BaSrZr3O8 (Cm) by MACE-MPA-0 (machine-learned potential) => volume 17 Å³ per atom
C18H10F2N2O4 (P-1) by rVV10 => volume 10 Å³ per atom [measured: volume = 10.92 Å³/atom (293 K, diffraction)]